Simulation summary

Compound; Symmetry; System; Functional; Remark; Result; measured
Ni3In; Pm-3m; -2.4% uniaxial strain along [001]; DFT-r2SCAN; -; magnetization M 0.23 μB per atom; -
AgN2P; I-42d, tetragonal; -; DFT-r2SCAN; without LO-TO splitting; highest-frequency Γ mode without LO–TO splitting 1099 cm⁻¹; -
Ca4ClIN2; P-6m2, hexagonal; -3% uniaxial strain along [11-20], other dimensions held; DFT-HSE06; -; computed band gap E_g 3.24 eV; -
1T-NbSe2; P-3m1; +0.75% uniaxial strain along [1-100]; optPBE-vdW; without LO-TO splitting; highest-frequency Γ mode without LO–TO splitting 293 cm⁻¹; -
Mg2TeS; Cm; -; DFT (LDA); -; average volume per atom 25.7 Å3/atom; -
AlB4Sb5; R3m, rhombohedral; -; DFT-r2SCAN; -; formation energy 0.32 eV atom⁻¹; -
MgZnGe2As4; I-4; -; DFT-PBEsol; -; formation energy -0.17 eV atom⁻¹; -
ClN3Pb; P21/m, monoclinic; +0.8% uniaxial strain along [001]; DFT-r2SCAN; -; "E_strain 0.118 meV per atom; longitudinal stress in uniaxial tension (+) or compression (−) 0.277 GPa"; -
Y2ScIn2; Immm; -; SevenNet-l3i5 (machine-learned potential); doubtful: it relaxed to a cell whose proportions differ from the given one's by over 8%; lowest zone-centre optic mode frequency (negative when imaginary) 45.44 cm⁻¹; -
HfGe; Cmcm; -; DFT-r2SCAN; -; "λ_ep 0.323; 300 K electron mean free path 8.559 nm"; -
As2CsK2RbZn; R3m, rhombohedral; -; MACE-MPA-0 (machine-learned potential); -; formation energy -0.44 eV atom⁻¹; -
LaTaO4; Cmc21; -3.6% biaxial strain in the (010) plane, other dimensions held; DFT-r2SCAN; -; "lowest zone-centre optic mode frequency (negative when imaginary) 77.49 cm⁻¹; average ε_∞ 4.744; mean long-wavelength refractive index 2.178"; unstrained LaTaO4 (monoclinic P21/c): electronic permittivity 4.63 (ceramic, 300 K, infrared reflectivity fit)
AuMoZr2; Fm-3m, cubic; +1% biaxial strain in the (001) plane; DFT-r2SCAN; -; computed band gap E_g 0.00 eV; -
Mg2SSe3Zn2; P3m1, trigonal; +1% uniaxial strain along [11-20]; DFT-r2SCAN; -; computed E_g^dir 2.120 eV; -
PbGe3; R-3m; on the lattice of SnGe3; DFT-PBEsol; -; average DOS within approximately ±0.2 eV of the Fermi level 0.128 states/eV per atom; -
Co2Si2Ge; P-3m1; -; DFT-HSE06; -; bulk modulus K 198 GPa; -
GaNiPt; P63/mmc, hexagonal; -; DFT-PBEsol; without LO-TO splitting; highest-frequency Γ mode without LO–TO splitting 266 cm⁻¹; -
ZnSe; Fm-3m; +3% biaxial strain in the (001) plane; DFT-PBEsol; -; lowest zone-centre optic mode frequency (negative when imaginary) -57.85 cm⁻¹; -
Al2BP3; I-4m2; +6.75% shear strain between [001] and [110]; DFT-r2SCAN; -; "lowest zone-centre optic mode frequency (negative when imaginary) 135.0 cm⁻¹; Tr(κ_L)/3 at 300 K 40.12 W/mK; lattice thermal conductivity perpendicular to the c axis at 300 K 42.48 W/mK; directionally averaged lattice thermal conductivity at 300 K without isotope scattering 40.44 W/mK"; -
Sn3O4 (tritin tetraoxide); P21/c, monoclinic; -; r2SCAN+rVV10; -; average volume per atom 16.1 Å3/atom; -
Cu3SSe2TaTe; Cm, monoclinic; -; DFT-r2SCAN; -; "S–neighbour distance averaged over the 4 closest atoms 2.326 Å; Se–neighbour distance averaged over the 4 closest atoms 2.460 Å"; -
Ga3Ru2; I4/mmm, tetragonal; -; r2SCAN+D3(BJ); -; formation energy -0.37 eV atom⁻¹; -
CaCl4Rb2; I4/mmm, tetragonal; -; DFT-PBEsol; -; "average ε_∞ 2.533; mean long-wavelength refractive index 1.592; signed birefringence (n_ε − n_ω) 0.001"; -
Ni2CuGa3; P-3m1; -; PET-OMat-S (machine-learned potential); -; average volume per atom 12.8 Å3/atom; -